Calculated properties

Within r²SCAN, Li₂BiNbO₆ [R3] is found to have an average electron effective mass of 0.69 m₀.

Within GLLB-SC, W₃MoSe₅Te₃ [P3m1] (shear strain of +4.5% between the [11-20] and [0001] directions) is found to have an average electron effective mass of 0.47 m₀.

Within r²SCAN, rock-salt silver chloride (pressure: 1 GPa) is found to have an average electron effective mass of 0.28 m₀. As measured, AgCl (Fm-3m) at ambient pressure has an electron mass of 0.302 m_e.

SnMgSiGeN₄ [Cm] (+2% equibiaxial strain in (001), other strain components zero) was studied in r²SCAN, where its average electron effective mass equals 0.62 m₀.

cotunnite (lead(II) chloride) ((010) plane strained biaxially by +1.2%) was studied in rSCAN (remark: doubtful), where its average electron effective mass equals 0.62 m₀.

Within rSCAN, YScTa₂O₈ [P2] (remark: doubtful) is found to have an average electron effective mass of 1.87 m₀.

LiNbO3-type zinc metagermanate [R3c] was studied in PBE, where its average electron effective mass equals 0.19 m₀.

GaAl₃In₂N₆ [P3m1] was studied in PBE, where its average electron effective mass equals 0.18 m₀.

Ba₂TiSnO₆ [Pmm2] was studied in PBE, where its average electron effective mass equals 0.36 m₀.

Ge₂GaSbTe₅ [Cm] was studied in rSCAN (remark: doubtful: the gap is so narrow that the bands may be inverted), where its average electron effective mass equals 0.15 m₀.

Na₂La₂Si₃O₁₀ [I4/mmm] ((001) plane strained biaxially by -2.4%) was studied in PBEsol, where its average electron effective mass equals 1.17 m₀.

Within PBE+rVV10L, ordered Ge₀.₅Sn₀.₅O [P4mm] is found to have an average electron effective mass of 0.30 m₀.